Computed values

| compound | symmetry | case | functional | result | lab value |
|---|---|---|---|---|---|
| TiNbO4 | Cmmm | - | DFT (PBE) | lattice parameter a 6.682 Å; unit-cell parameter b 6.823 Å; c lattice constant 2.984 Å; mass per unit volume 4.998 g/cm3; average nearest-neighbour interatomic distance 2.003 Å | - |
| gallium(III) arsenide | - | - | DFT (PBE) | cell volume per atom 24 A^3/atom | volume = 22.59 Å³/atom (diffraction) |
| alpha-lithium nitride | - | +0.5% uniaxial strain along [0001] | DFT (r2SCAN) | cell volume per atom 11 A^3/atom | unstrained Li3N (P6/mmm): volume = 11.36 Å³/atom (diffraction) |
| HfZr2SiO8 | I-4 | - | DFT (PBEsol) | lattice parameter a 4.940 Å; c lattice constant 10.37 Å; mass per unit volume 6.782 g/cm3; average nearest-neighbour interatomic distance 1.882 Å | - |
| ordered In0.5Al0.5Sb | P-4m2 | +0.5% biaxial strain in the (001) plane | PET-OMat-S (machine-learned potential) | E(ε) − E(0) 0.314 meV per atom; average in-plane stress (tensile positive) 0.302 GPa | - |
| ZrVTi2Si4 | Cmmm | - | DFT (PBEsol) | density of states within about 0.2 eV of the Fermi energy 0.615 states/eV per atom | - |
| Mg2PBr | P3m1 | - | PET-MAD-S 1.6 (machine-learned potential) | elastic modulus C44 10.22 GPa; Voigt-Reuss-Hill Poisson ratio ν_VRH 0.311; longitudinal acoustic velocity (polycrystalline average) 5.245 km/s; shear sound speed (polycrystalline) 2.746 km/s; θD from elastic constants 322.2 K | - |
| ordered Zr0.5Ti0.5O2 | I-4m2 | -1% biaxial strain in the (001) plane | rigid-ion Morse (force field) | E(ε) − E(0) 3.320 meV per atom; average in-plane stress (tensile positive) -4.149 GPa | - |
| alpha-quartz silicon dioxide | P3121 | - | DFT (PBE) | calculated lowest direct bandgap 5.968 eV | SiO2 (P42/mnm): optical gap = 8.75 eV (single crystal, 290 K, optical absorption threshold) |
| cesium | Im-3m | - | DFT (PBEsol) | density of states within about 0.2 eV of the Fermi energy 1.282 states/eV per atom; mean Fermi speed 5.317 10⁵ m/s | - |
| LaIrGe3 | I4mm | - | MACE-MPA-0 (machine-learned potential) | minimum optical phonon frequency ω_min at the Γ point (imaginary modes negative) 83.20 cm-1 | - |
| elemental silver | - | - | DFT (LDA) | elastic modulus C44 57.15 GPa; Voigt-Reuss-Hill Poisson ratio ν_VRH 0.376; longitudinal acoustic velocity (polycrystalline average) 4.106 km/s; shear sound speed (polycrystalline) 1.829 km/s; θD from elastic constants 243.8 K | C44 = 46 GPa (single crystal, 300 K), Poisson's ratio = 0.38 (bulk), longitudinal speed of sound = 3704 m/s (293 K), transverse speed of sound = 1610 m/s (298 K), Debye temperature = 215 K (representative value) |